First-principles data

Mo1 S3 Se3 Sn2 (No. 8)
functional: HSE06
calculated band gap: 0.40 eV

As1 In4 P2 Sb1 (No. 8)
functional: PBEsol
formation energy: -0.13 eV per atom

Hf1 O8 Sn3 (No. 12)
functional: PBE
hole mass (harmonic mean over directions): 1.618 m_e

Zn5SSe2Te2 (Imm2)
functional: PET-OMAD-S+D3(BJ) (machine-learned potential)
shear modulus (Hill average): 26.67 GPa
Young's modulus (Hill average): 70.20 GPa
Poisson's ratio (Hill average): 0.316
longitudinal speed of sound in a polycrystal: 4.224 km/s
transverse speed of sound in a polycrystal: 2.190 km/s
elastic Debye temperature: 256.4 K

Ag3 Cu3 Sn2 (No. 38), +1.6% equibiaxial strain in (001)
functional: PBEsol
volume: 16.4 Å³ per atom

Hf1 O6 Pb2 Sn1 (No. 160)
functional: PBE
energy relative to the P4/mmm structure: -28.98 meV/atom

Cd1 Mg1 Te2 (No. 156), 2 GPa
functional: HSE06@PBE
calculated smallest direct gap: 2.281 eV

Hf3 Mo1 N2 (No. 38)
functional: PBE
formation energy: -1.00 eV per atom

WC-type CrC (P-6m2), -3% biaxial strain in the (0001) plane, other dimensions held
functional: PBEsol
remark: without LO-TO splitting
highest zone-center phonon: 676 cm⁻¹

Ga1 N3 Sc1 Y1 (No. 156)
functional: PET-MAD-S 1.6 (machine-learned potential)
elastic constant C44: 85.50 GPa

rhombohedral bismuth ferrite, 5 GPa
functional: HSE06
calculated band gap: 3.28 eV

Ga1 In1 O3 (No. 148), under biaxial strain of +2% in the (0001) plane, other dimensions fixed
functional: SevenNet-l3i5+D3(BJ) (machine-learned potential)
remark: without LO-TO splitting
highest zone-center phonon: 590 cm⁻¹

BiSeI (bismuth selenoiodide) (No. 62)
functional: r2SCAN+D3(BJ)
volume: 33.2 Å³ per atom
experimental value: volume 32.34 Å³/atom (293 K, diffraction)

Nb1 Si6 Ta2 (No. 21), -0.8% equibiaxial strain in (100)
functional: PET-OMat-S (machine-learned potential)
volume: 14.6 Å³ per atom

O6 Pb2 Ta1 Y1 (No. 38)
functional: r2SCAN+rVV10
remark: without LO-TO splitting
highest zone-center phonon: 796 cm⁻¹

TiS$_{2}$ (titanium disulfide) (No. 29)
functional: r²SCAN
electron effective mass: 1.15 electron masses
experimental value: TiS2 (C6, P-3m1): electron mass 1.5 m_e (single crystal, 9e+20 carriers per cm³, 298 K, n-type, Ti-rich)

O4 W1 Zr1 (No. 7)
functional: PBE
formation energy: -2.48 eV per atom

Ga1 In1 P1 Sb1 (No. 25)
functional: PBEsol
density: 5.216 g/cm³
mean distance to the nearest neighbour: 2.519 Å
lattice constant a: 4.186 Å
lattice constant b: 4.251 Å
lattice constant c: 6.035 Å
mean distance from the P site to its 4 nearest neighbours: 2.507 Å

S1 Se1 W1, 2D sheet
functional: PBEsol
remark: doubtful
electron affinity: 3.97 eV

Mo1 S1 Te1 (No. 160), -1.6% equibiaxial strain in (0001)
functional: PET-MAD-S 1.6+D3(BJ) (machine-learned potential)
remark: without LO-TO splitting
highest zone-center phonon: 397 cm⁻¹

Cu7 Ni1 (No. 65)
functional: PBE
volume: 11.9 Å³ per atom

Ge2 Li1 Na1 (No. 44)
functional: r2SCAN+D3(BJ)
remark: doubtful: it includes the strain energy of another functional's geometry
formation energy: 0.06 eV per atom

Bi3 Sb1 Te6 (No. 160), -1% equibiaxial strain in (0001)
functional: LDA
energy relative to the unstrained cell: 1.444 meV/atom
mean in-plane stress, positive in tension: -0.738 GPa

Ta1 W6 (No. 69), +1% equibiaxial strain in (010)
functional: PBEsol
density of states within about 0.2 eV of the Fermi level: 0.393 states/eV per atom

Cu3 Ni3 Sn2 (No. 160)
functional: LDA
calculated band gap: 0.00 eV

B2 WMo (Pm-3m)
functional: PBEsol
volume: 15.5 Å³ per atom

Cu1 Li1 O1 (No. 67)
functional: PBE
electron effective mass: 0.53 electron masses

AlGa3N2Sb2 (Cm)
functional: MACE-MPA-0 (machine-learned potential)
lowest optical phonon at the zone centre (negative if imaginary): 26.98 cm⁻¹

Cs1 La1 O6 Sn2 (No. 121)
functional: PBEsol
calculated band gap: 1.01 eV

Ca1 Cl5 Ti1 (No. 15)
functional: PBEsol
largest spin moment on one atom: 0.760 μB

1T-chromium diselenide, uniaxial [11$\bar{2}$0] strain of +1%
functional: LDA
magnetic moment: 0.74 μB per atom

CoC2N2S2, sheet
functional: rSCAN
magnetic moment: 0.14 μB per atom